Computed values

Be2ZnHg5S8 [C2, #5] by PBEsol → average volume per atom 21.2 Å³/atom
Y2Ag2ZrSnS8 [C2/m, #12] by PBEsol → average volume per atom 22.9 Å³/atom
In4Al3N6Sb [R3m, #160] by r²SCAN → average volume per atom 15.5 Å³/atom
CdHg3Zn3Te7 [R3m], +2.4% biaxial strain in the (0001) plane by PBEsol → average volume per atom 32.6 Å³/atom
Co2Pt7 [P-31m, #162] by PBEsol → average volume per atom 14.2 Å³/atom
Hf2CAs [P63/mmc], +1% biaxial strain in the (0001) plane by PBEsol → average volume per atom 15.7 Å³/atom
NbPt8 [I4/mmm, #139] by PBEsol → average volume per atom 15.2 Å³/atom
Ta2Mo5 [R-3m, #166], -2% biaxial strain in the (10-10) plane by EAM (force field) → average volume per atom 15.9 Å³/atom
PuRh2Si2 [I4/mmm, #139], +3% biaxial strain in the (100) plane by r²SCAN (remark: not the ground state) → average volume per atom 17.1 Å³/atom
Ba2CaMoO6 [C2/m] by HSE06 → average volume per atom 14.7 Å³/atom; vs experimental value: Ba2CaMoO6 (Fm-3m): volume = 14.71 Å³/atom (diffraction)
Y5N [R-3m] by LDA → average volume per atom 24.6 Å³/atom
Sr2HfNiO6 [P4/mmm, #123], -1.5% biaxial strain in the (110) plane by r²SCAN → average volume per atom 12.3 Å³/atom